r2SCAN+U run on orthorhombic VO₂ in Imma finished: volume = 23.7 Å³ per atom [measured: VO2 (P21/c): volume = 9.84 Å³/atom (diffraction)]
PBEsol with ACBN0's U's run on monoclinic CsAlI₄ in P2₁/c finished: mean U of the most electronegative anion's p shell by ACBN0 = 4.7 eV
r2SCAN run on Li4BaTe3 in P4/mmm finished: energy of formation = -1.40 eV per atom
r2SCAN run on tetragonal HfSe₂ in P4₂/mnm finished: computed band gap = 0.33 eV [measured: HfSe2 (1T octahedral layered, P-3m1): band gap = 1.13 eV]